DFT results

1. HfZrO<sub>4</sub> (I-4m2, no. 119): PBEsol (remark: without LO-TO splitting) highest-frequency Γ mode without LO–TO splitting 637 cm⁻¹
2. hafnium diselenide (P2<sub>1</sub>/c, no. 14), +1% (100) biaxial strain: PBE (remark: without LO-TO splitting) highest-frequency Γ mode without LO–TO splitting 232 cm⁻¹
3. ScInO3 (R-3c): SevenNet-0 (machine-learned potential) (remark: without LO-TO splitting) highest-frequency Γ mode without LO–TO splitting 599 cm⁻¹
4. indium oxyfluoride (Fddd, no. 70): PET-OMat-S (machine-learned potential) (remark: without LO-TO splitting) highest-frequency Γ mode without LO–TO splitting 572 cm⁻¹
5. cubic Laves phase Zn<sub>2</sub>Zr: optB88-vdW (remark: without LO-TO splitting) highest-frequency Γ mode without LO–TO splitting 313 cm⁻¹
6. wurtzite cadmium(II) sulfide, -2.4% (0001) biaxial strain: PBE (remark: without LO-TO splitting) highest-frequency Γ mode without LO–TO splitting 291 cm⁻¹; vs expt.: CdS (F-43m): highest zone-centre phonon 246 cm⁻¹ (film, 4.1 nm, 100 K, in situ resonant Raman)
7. In<sub>2</sub>SeS, freestanding sheet: MACE-MPA-0 (machine-learned potential) (remark: without LO-TO splitting) highest-frequency Γ mode without LO–TO splitting 260 cm⁻¹
8. WMoCa<sub>2</sub>O<sub>8</sub> (I-4, no. 82): PET-MAD-S 1.6 (machine-learned potential) (remark: without LO-TO splitting) highest-frequency Γ mode without LO–TO splitting 913 cm⁻¹
9. vanadium disulfide (P-3m1, no. 164): r2SCAN+rVV10 (remark: without LO-TO splitting) highest-frequency Γ mode without LO–TO splitting 449 cm⁻¹; vs expt.: highest zone-centre phonon 390 cm⁻¹ (powder, 5 K, far-infrared absorption in a CsI pellet)
10. AuCoMg (Amm2, no. 38): SevenNet-0 (machine-learned potential) (remark: without LO-TO splitting) highest-frequency Γ mode without LO–TO splitting 297 cm⁻¹
11. molybdenum(IV) sulfide, freestanding sheet, uniaxial ε = +1% along the shortest lattice translation: MACE-MPA-0 (machine-learned potential) (remark: without LO-TO splitting) highest-frequency Γ mode without LO–TO splitting 445 cm⁻¹
12. orthorhombic tridymite (silicon dioxide) (C222<sub>1</sub>, no. 20), +1.6% [100] uniaxial strain: non-SCC DFTB (tight binding) (remark: without LO-TO splitting) highest-frequency Γ mode without LO–TO splitting 1241 cm⁻¹; vs expt.: unstrained SiO2 (P42/mnm): highest zone-centre phonon 966.2 cm⁻¹ (Raman)
13. Ga4PAs2Sb (Cm): GFN1-xTB (tight binding) (remark: without LO-TO splitting) highest-frequency Γ mode without LO–TO splitting 305 cm⁻¹
14. AlGa<sub>6</sub>P<sub>2</sub>As<sub>5</sub> (Cm, no. 8): SevenNet-l3i5 (machine-learned potential) (remark: without LO-TO splitting) highest-frequency Γ mode without LO–TO splitting 404 cm⁻¹
15. ZrHf (R-3m, no. 166): PBEsol (remark: without LO-TO splitting) highest-frequency Γ mode without LO–TO splitting 129 cm⁻¹
16. Ni<sub>2</sub>FeCrP<sub>2</sub> (P-62m, no. 189): PET-OMat-S (machine-learned potential) (remark: without LO-TO splitting) highest-frequency Γ mode without LO–TO splitting 430 cm⁻¹